Calculated properties

| Formula | Symmetry | Functional | Remark | Formation enthalpy [eV/atom] | observed |
|---|---|---|---|---|---|
| WTaSi2 | #26 | MACE-MPA-0 (machine-learned potential) | - | -0.18 | - |
| Ba2InNbO6 | P4/mmm | PBEsol | doubtful: it includes the strain energy of another functional's geometry | -2.63 | - |
| TeO2 | #136 | PW91 | doubtful: it includes the strain energy of another functional's geometry | -0.82 | TeO2 (P43212): formation enthalpy -1.115 eV/atom (298.15 K) |
| Cd5Ga3 | R-3m | PBE | doubtful: it includes the strain energy of another functional's geometry | 0.07 | - |
| NaHHf2O5 | #8 | r²SCAN | doubtful: it includes the strain energy of another functional's geometry | -2.87 | - |
| ordered Hg0.5Zn0.5Te | #156 | PBEsol | - | -0.26 | - |
| Ho5Mn3Ga2 | I213 | PBE | - | -0.08 | - |
| VWC2 | P-6m2 | r²SCAN | - | -0.24 | - |